Task: estimate the MS0 result for ordered PbHf₀.₅Ti₀.₅O₃ in Imm2, No. 44.
Answer: formation energy from the elements -2.5 eV per atom

Q: What does r²SCAN give for WRh₃ in P6₃/mmc, No. 194?
A: The lowest optical-branch frequency at the BZ center (negative for an imaginary mode) is 103.8 cm^-1.

Experiment gives unstrained Li2PtO3 (C2/m) a band gap of 2.3 eV (UV-visible reflectance).
Task: estimate the HSE06 result for Li₂PtO₃ in C2/m, No. 12 (uniaxially strained by +2.25% along [100]).
Answer: calculated direct gap Eg,dir 3.813 eV

Q: What does PET-MAD-S 1.6+D3(BJ) (machine-learned potential) give for Li₂TiF₆ in P3̄1m, No. 162?
A: The lowest optical-branch frequency at the BZ center (negative for an imaginary mode) is 177.8 cm^-1, the directionally averaged lattice thermal conductivity κL at 300 K is 4.320 W/(m K), the lattice thermal conductivity perpendicular to the c axis at 300 K is 3.721 W/(m K), the lattice thermal conductivity κL along c at 300 K is 5.517 W/(m K) and the average lattice thermal conductivity of the isotopically pure crystal at 300 K is 4.336 W/(m K).

Q: What does HSE12s give for LaPt₂Al in R3̄m, No. 166?
A: The atomic volume is 21 Å³ per atom.

Task: estimate the LAK result for ordered Mo₀.₅W₀.₅Ge₂ in Cmmm, No. 65 (at 9 GPa).
Answer: atomic volume 15 Å³ per atom

Q: What does r²SCAN give for Na₂LiInBrCl₅ in P1, No. 1?
A: The mean bond length at the Cl site for 4-fold coordination is 2.692 Å.

Q: What does PBEsol give for CoNi5 in P-62m?
A: The elastic stiffness coefficient c13 is 140.1 GPa, the elastic stiffness coefficient c33 is 420.6 GPa, the elastic stiffness coefficient c44 is 71.37 GPa, the highest spin moment of any atom is 1.827 μB, the Poisson's ratio (Voigt–Reuss–Hill average) is 0.319 and the polycrystalline longitudinal elastic wave velocity vl is 6.195 km/s.